Simulation summary

When RhK2O2F (space group P-3m1) is calculated with r2SCAN meta-GGA, the formation energy is -1.78 eV per atom. When WSTe (space group P-3m1) is calculated with PBEsol on HSE06 bands + SOC, the electron mobility at 300 K (mean over directions) is 106.2 cm²/(V s), the electron mobility at 300 K (in the basal plane) is 114.1 cm²/(V s), the electron mobility at 300 K (along c) is 90.27 cm²/(V s), the electron mobility at 300 K (in the strained plane, on average) is 114.1 cm²/(V s), the electron mobility at 300 K (normal to the strained plane) is 90.27 cm²/(V s) and the hole mobility at 300 K (mean over directions) is 126.5 cm²/(V s). When Al3PdTi2 (space group R-3m) is calculated with EAM (force field) (remark: doubtful: it relaxed to a cell whose proportions differ from the given one's by over 8%; without LO-TO splitting), the highest zone-center phonon is 425 cm⁻¹. When Ag3Cu2NaCl6 (space group C2) is calculated with r2SCAN meta-GGA (remark: doubtful), the mean electronic relative permittivity is 3.713 and the long-wavelength refractive index (mean over directions) is 1.927. We ran WC on Na2InI3 (space group Immm) and found that its formation energy is -1.12 eV per atom. When PtCuMo4Nb2 (space group Pmmm) is calculated with r2SCAN meta-GGA, the density is 10.99 g/cm³, the mean distance to the nearest neighbour is 2.560 Å, the lattice constant a is 4.978 Å, the lattice constant b is 4.996 Å, the lattice constant c is 5.031 Å and the mean distance from the Cu site to its 12 nearest neighbours is 2.792 Å. When RuTe2 (space group Pa-3) (at 3 GPa) is calculated with r2SCAN meta-GGA, the volume is 21.7 Å³ per atom. Measurements on RuTe2 (Pa-3) at ambient pressure find a volume of 21.75 Å³/atom (diffraction). When CuAuBaGe2 (space group I-4m2) is calculated with HSE03, the calculated band gap is 0.00 eV.